First-principles data

PBEsol run on KTlGe₂Br₆ (R3, no. 146) (remark: doubtful) finished: mean electronic relative permittivity = 6.418, long-wavelength refractive index (mean over directions) = 2.533
BEEF-vdW run on TaSi₂CGe₂ (Imm2, no. 44) finished: computed band gap = 0.00 eV
PBEsol run on SrAg2Zn2 (I4/mmm) (remark: without LO-TO splitting) finished: highest zone-center phonon = 182 cm-1
PBEsol run on Na2MnSnCl6 (R3) finished: electron effective mass = 1.56 m_e
HSE06 run on CdZn3O4 (R3m) finished: lattice constant a = 3.299 Å, lattice constant c = 32.91 Å, density = 5.983 g/cm³, mean distance to the nearest neighbour = 1.990 Å, shortest distance from Cd to its first shell of neighbours = 2.140 Å, longest distance from Cd to its first shell of neighbours = 2.195 Å
HSE06 run on tetradymite (Bi2Te2S) (R-3m), -1% uniaxial strain along [11-20] finished: computed smallest direct gap = 0.783 eV [expt.: unstrained Bi2Te2S (R-3m): band gap 0.22 eV (polycrystal, from the Seebeck coefficient against temperature)]
r2SCAN run on Sn₄PbGeSi₂ (Cm, no. 8) finished: density of states within about 0.2 eV of the Fermi level = 0.079 states/eV per atom
r2SCAN0+SOC run on ordered Cd₀.₈Hg₀.₂Se₀.₂Te₀.₈ (I4̄, no. 82), +2.4% uniaxial strain along [110] finished: volume = 33.5 Å³/atom
PBEsol run on ZnHfO3 (R3c), +1.5% uniaxial strain along [1-100], other dimensions held (remark: without LO-TO splitting) finished: highest zone-center phonon = 733 cm-1
PET-OMat-S (machine-learned potential) run on WTiSiGe₃ (Amm2, no. 38) finished: lowest optical phonon at the zone centre (negative if imaginary) = 120.2 cm⁻¹
r2SCAN+D3(BJ) run on ZrTiPtS6 (P3m1) finished: formation energy = -1.31 eV/atom
r2SCAN+rVV10 run on PtSnSeS₂ (C2/m, no. 12), -2.25% biaxial strain in the (010) plane (remark: without LO-TO splitting) finished: highest zone-center phonon = 387 cm-1
LDA run on Ni2Ag3 (R-3m) finished: density of states within about 0.2 eV of the Fermi level = 0.867 states/eV per atom, spin polarisation near the Fermi level = -31.13 %, largest spin moment on one atom = 0.205 μB
PBEsol run on rhenium boride (ReB₃) (R3̄m, no. 166) finished: formation energy = -0.12 eV/atom
AM05 run on K4Cu3Ag (Pmm2) finished: density of states within about 0.4 eV of the Fermi level = 0.362 states/eV per atom
r2SCAN run on ordered GaP₀.₂₅Sb₀.₇₅ (Amm2, no. 38) finished: formation energy = -0.25 eV/atom